[hybrid DFT (HSE06)] CdCu2SiSe2Te2 (space group C2): volume = 25.4 A^3/atom
[r²SCAN+SOC] cubic BaF2 (space group Fm-3m): volume = 19.8 A^3/atom; vs expt.: volume 19.86 Å³/atom (diffraction)
[EAM (force field)] ZrPd (space group P4/nmm) (remark: doubtful: it relaxed to a cell whose proportions differ from the given one's by over 8%): bulk modulus K = 142 GPa
[hybrid DFT (HSE06)] Zr2N2S (space group I4/mmm): min. optical phonon freq. at Γ (imag. as negative) = 12.48 1/cm